According to PET-OMat-S (machine-learned potential), Nb3Pd4Si4 (Immm) has a volume of 15.5 Å³/atom. According to r²SCAN, AlCo2Sn2 (P-3m1) (+2% biaxial strain in the (10-10) plane) has a volume of 16.2 Å³/atom. According to r²SCAN, CoAuCuBi3 (P-3m1) (at 3 GPa) has a volume of 21.1 Å³/atom. At the HSEsol level, Cr2Ta5V (I4/mmm) (+4.5% biaxial strain in the (110) plane) shows a volume of 16.3 Å³/atom. According to GGA-PBEsol, V2Pd3Pt3 (Fmmm) has a volume of 14.3 Å³/atom. In the lab, C6H6S6 (P21/c) shows a volume of 14.51 Å³/atom (293 K, diffraction). At the r2SCAN+D3(BJ) level, C6H6S6 (P2_1/c) shows a volume of 13.3 Å³/atom. At the SevenNet-0 (machine-learned potential) level, C2MoSi (P-4m2) (at 2.5 GPa) shows a volume of 11.5 Å³/atom. According to r²SCAN, HgMg2S4Zn (R3m) (R3m order with 40% unlike pairs) has a volume of 22.6 Å³/atom. As measured, unstrained AlN (P63mc) has a volume of 10.43 Å³/atom (diffraction). At the r²SCAN level, AlN (Fm-3m) (-1.5% uniaxial strain along [001]) shows a volume of 8.2 Å³/atom. At the HSE level, Ru6Si5Ti (Cmmm) (+0.5% uniaxial strain along [010]) shows a volume of 12.5 Å³/atom. At the GGA-PBEsol level, MnFeGe (Pmmn) (+1.6% biaxial strain in the (001) plane) shows a volume of 12.9 Å³/atom. According to LDA, Ge3Ni2Ru2Si (Pm) has a volume of 13.4 Å³/atom.